Na5Cr3F14 (P21/c): calculated and measured properties

### Volume
| source | value | notes |
|---|---|---|
| r²SCAN+U | 12.3 Å³/atom | calculated |
| experiment | 12.55 Å³/atom | 293 K, diffraction |